DFT results

Pb3CdSnTe5 (space group R-3m), R3m order with 14% unlike pairs / GGA-PBEsol / volume 32 Å³ per atom
VNi7Ge2 (space group I4/mmm), at 6 GPa / SevenNet-0 (machine-learned potential) / volume 12 Å³ per atom
CaZrTi2O7 (space group C2) / r2SCAN-L / volume 14 Å³ per atom
87R-silicon carbide, +2.4% biaxial strain in the (0001) plane / PET-OMAD-S+D3(BJ) (machine-learned potential) / volume 11 Å³ per atom; vs experimental value: unstrained SiC (R3m): volume 10.34 Å³/atom (diffraction)
CsLiGeF6 (space group P312) / PBE0 / volume 17 Å³ per atom
C2N2Te2Se (space group Pnma), at 1 GPa / r2SCAN+D3(BJ) / volume 23 Å³ per atom
Zr2WTi2C5 (space group R-3m), at 8 GPa / HSE12s / volume 11 Å³ per atom
Al2Sc3Ga2N7 (space group I4mm) / GGA-PBEsol / volume 10 Å³ per atom
Al5GaP5As (space group Pmm2) / GFN1-xTB (tight binding) / volume 22 Å³ per atom
SbAlI6 (space group C2/m) / r2SCAN+D3(BJ) / volume 43 Å³ per atom; vs experimental value: volume 43.04 Å³/atom (diffraction)
PbNbNO2 (space group P4/mmm) / MACE-MPA-0 (machine-learned potential) / volume 14 Å³ per atom
Hf6Co4Cu5Au (space group Amm2), at 12 GPa / HSE / volume 15 Å³ per atom
Pt2PdSe6 (space group P-31m) / HSE06+D3(BJ) / volume 19 Å³ per atom
Re5Al (space group Cmmm) / MS-B86bl / volume 15 Å³ per atom
SrMgCdSi2 (space group P42/mmc) / TM / volume 22 Å³ per atom
MgSc5Mn3Ni3 (space group Imm2) / GGA-PBEsol / volume 16 Å³ per atom
Sc5Al (space group P-62m) / OFR2 / volume 23 Å³ per atom
SrCu2O3 (space group Pmmn), +1.6% biaxial strain in the (010) plane / PET-MAD-S 1.6 (machine-learned potential) / volume 13 Å³ per atom
HgFe (space group P4/mmm) / GAM (remark: not the ground state; doubtful) / volume 18 Å³ per atom
C8H8O2Te2 (space group P-1), -1% biaxial strain in the (001) plane / r2SCAN+D3(BJ) / volume 11 Å³ per atom
Cs2MnF2Cl4 (space group I4/mmm) / WC / volume 27 Å³ per atom
calcium sulfite (space group P21/c) / MACE-MPA-0 (machine-learned potential) / volume 14 Å³ per atom
YScTaNbO8 (space group P2), +3% uniaxial strain along [100] / GGA-PBEsol / volume 12 Å³ per atom
C6H4S4 (space group P21/c), at 6 GPa / HSE06+D3(BJ) / volume 11 Å³ per atom; vs experimental value: C6H4S4 (P21/c) at ambient pressure: volume 13.96 Å³/atom (150 K, diffraction)
Ag7Cu (space group I4/mmm) / r²SCAN / volume 17 Å³ per atom
SiSn (space group P63mc) / GGA-PBEsol / volume 27 Å³ per atom
Mg3MnO4 (space group Pmmm), +0.8% biaxial strain in the (010) plane / rigid-ion Morse (force field) / volume 10 Å³ per atom
HfSnPtTe6 (space group P3m1) / r2SCAN+D3(BJ) / volume 29 Å³ per atom
Cs2RbRhO6 (space group Fm-3m) / GGA-PBEsol / volume 19 Å³ per atom
V4RhPt (space group F-43m), +1.2% biaxial strain in the (001) plane / GGA-PBEsol / volume 13 Å³ per atom
CuBi2S3F (space group P21/m), +1% uniaxial strain along [010] / GGA-PBEsol (remark: doubtful: the cells may differ in a second way, such as a distortion that only some of them made, so their differences needn't come from the stated change) / volume 20 Å³ per atom
In5AsSb4 (space group R3m), +1.5% biaxial strain in the (0001) plane / PET-MAD-S 1.6 (machine-learned potential) / volume 34 Å³ per atom